## MgCd2S2Se (space group P3m1, trigonal), under biaxial strain of -0.8% in the (11-20) plane
MACE-MPA-0 (machine-learned potential) results
V/N: 26.3 A^3/atom

## ZrGe2SiO8 (space group Imm2), at 4 GPa
r2SCAN results
V/N: 9.7 A^3/atom

## magnesium cadmium zinc sulfide MgCdZn2S4 (space group P3m1, trigonal), under biaxial strain of -2% in the (0001) plane
SevenNet-0 (machine-learned potential) results
V/N: 21.8 A^3/atom

## MnZnO2 (space group P1)
CHGNet 0.3.0 (machine-learned potential) results
remark: doubtful
V/N: 13.3 A^3/atom

## mercury lead phosphide Hg2PbP2 (space group P-4m2, tetragonal)
AM05 results
V/N: 22.6 A^3/atom

## CoNi2Cu4 intermetallic (space group Imm2, orthorhombic)
PBE results
V/N: 11.5 A^3/atom

## lithium tantalum oxide Li3TaO4 (space group Pmn21, orthorhombic)
PBE results
V/N: 11.6 A^3/atom
observed: Li3TaO4 (C2/c): volume 9.39 Å³/atom (diffraction)

## shandite Co3Sn2S2, FM ordering
LDA+U results
remark: doubtful
V/N: 14.9 A^3/atom
observed: Co3Sn2S2 (R-3m): volume 15.54 Å³/atom (diffraction)

## CuAlSn intermetallic (space group I4mm, tetragonal)
PET-OMat-S (machine-learned potential) results
V/N: 18.5 A^3/atom

## niobium molybdenum nitride Nb3Mo5N8 (space group Cm, monoclinic), under uniaxial strain of +1.6% in the [100] direction
PET-MAD-S 1.6 (machine-learned potential) results
V/N: 10.5 A^3/atom

## nickel indium arsenide Ni6InAs (space group P4/mmm, tetragonal), under biaxial strain of +1.2% in the (100) plane
PBEsol results
V/N: 11.9 A^3/atom

## chromium tin oxide Cr3SnO8 (space group C2/m, monoclinic)
PBEsol results
V/N: 10.0 A^3/atom

## Mo6PbS8 Chevrel phase
PET-OMat-S (machine-learned potential) results
V/N: 19.3 A^3/atom
observed: volume 18.63 Å³/atom (diffraction)

## cobalt zirconium silicide Co2ZrSi6 (space group I4/mmm, tetragonal)
PBE results
V/N: 14.9 A^3/atom

## Cu3Al intermetallic (space group P4/mmm, tetragonal), under uniaxial strain of -4.5% in the [001] direction
PBEsol results
V/N: 12.0 A^3/atom

## Zr4AgCu (space group C2/m), +0.75% biaxial strain in the (010) plane
PBEsol results
V/N: 19.8 A^3/atom

## rock salt PbTe (space group Fm-3m, cubic)
PBE results
V/N: 35.4 A^3/atom
observed: volume 33.60 Å³/atom (diffraction)

## TiSi2O6 (space group C222, orthorhombic), under biaxial strain of -3% in the (001) plane
PET-OMAD-S (machine-learned potential) results
V/N: 15.3 A^3/atom

## Ca2FeSbO6 (space group P21/m), +3% biaxial strain in the (100) plane
PBE results
remark: not the ground state
V/N: 12.5 A^3/atom

## ordered Al0.8Ga0.2N (space group R3m, rhombohedral)
PBEsol results
V/N: 10.7 A^3/atom

## rhombohedral GeSe (space group R3m)
PBE results
V/N: 23.8 A^3/atom
observed: GeSe (Pnma): volume 22.57 Å³/atom (diffraction)

## mercury telluride HgTe (space group P3221, trigonal)
PBE+D3 results
V/N: 31.3 A^3/atom
observed: HgTe (F-43m): volume 33.70 Å³/atom (diffraction)

## SnGe2O6 (space group C2, monoclinic), under biaxial strain of +1% in the (010) plane
MACE-MPA-0 (machine-learned potential) results
V/N: 16.0 A^3/atom

## cubic Li3Bi
revPBE results
V/N: 19.7 A^3/atom